{"formula": "Ag3AuNi2", "sg": "P4/mmm, No. 123", "xc": "WC", "net magnetic moment μ [μB per atom]": 0.07}
{"formula": "L12 PtFe3", "case": "-1.2% biaxial strain in the (110) plane", "xc": "DFT-r2SCAN", "net magnetic moment μ [μB per atom]": 2.33, "measured": "unstrained Fe0.75Pt0.25 (Pm-3m): saturation moment per atom 2.15 μB"}
{"formula": "NiMgO2", "sg": "I41/amd, No. 141", "case": "+2% biaxial strain in the (001) plane, other dimensions held", "xc": "DFT-PBEsol", "remark": "not the ground state", "net magnetic moment μ [μB per atom]": 0.45}
{"formula": "Hf3V3C5N", "sg": "P4/mmm", "xc": "DFT-r2SCAN", "remark": "doubtful", "net magnetic moment μ [μB per atom]": 0.19}